{"formula": "monoclinic ordered Sn₀.₅Si₀.₅O₂", "sg": "Cc, No. 9", "xc": "GGA-PBE", "density ρ [g/cm3]": 2.712, "average distance from each atom to its closest neighbor [Å]": 1.739, "unit-cell parameter a [Å]": 12.25, "lattice parameter b [Å]": 9.001, "unit-cell parameter c [Å]": 5.123, "angle β between the conventional lattice vectors a and c [deg]": 113.9}
{"formula": "ZrC", "sg": "P63/mmc", "xc": "GGA-PBE", "density ρ [g/cm3]": 5.561, "average distance from each atom to its closest neighbor [Å]": 2.245, "average nearest-neighbor distance around Zr (CN = 4) [Å]": 2.272, "experiment": "ZrC (Fm-3m): density 6.7 g/cm³ (theoretical density)"}
{"formula": "antiperovskite Ca3NBi", "sg": "Pm-3m", "xc": "GGA-PBEsol", "density ρ [g/cm3]": 4.997, "average distance from each atom to its closest neighbor [Å]": 2.626, "unit-cell parameter a [Å]": 4.850, "average nearest-neighbor distance around Ca (CN = 2) [Å]": 2.425, "experiment": "a = 4.888 Å (diffraction)"}
{"formula": "rhombohedral InGaAl₂O₆", "sg": "R3, No. 146", "xc": "GGA-PBE", "density ρ [g/cm3]": 5.549, "average distance from each atom to its closest neighbor [Å]": 1.926, "unit-cell parameter a [Å]": 5.069, "unit-cell parameter c [Å]": 13.49, "average nearest-neighbor distance around In (CN = 6) [Å]": 2.201, "average nearest-neighbor distance around Ga (CN = 6) [Å]": 2.038}